At the MACE-MPA-0 (machine-learned potential) level, Fe4TiSi3 (P4/mmm) (+2% biaxial strain in the (001) plane) shows a volume of 11 Å³ per atom. According to r²SCAN, Rb3SbBr6 (Fm-3m) (at 1.5 GPa) has a volume of 40 Å³ per atom. According to PBEsol, Sc<sub>2</sub>AuTl (P4/mmm, No. 123) has a volume of 21 Å³ per atom. According to mBEEF, CoCu3Al6 (P3m1) has a volume of 14 Å³ per atom. According to PBEsol, PdIr<sub>6</sub>Sn<sub>4</sub> (P3m1, No. 156) has a volume of 17 Å³ per atom. According to SevenNet-l3i5 (machine-learned potential), cesium hexafluorostannate (Fm-3m, No. 225) has a volume of 23 Å³ per atom. According to LDA, Ti<sub>3</sub>W<sub>3</sub>Al<sub>2</sub>C<sub>4</sub> (P3m1, No. 156) (uniaxially strained by +1.6% along [0001]) has a volume of 12 Å³ per atom. According to PBEsol, alpha-MoB2 (P6/mmm) has a volume of 9 Å³ per atom. In experiments on it, the volume is 8.14 Å³/atom (diffraction).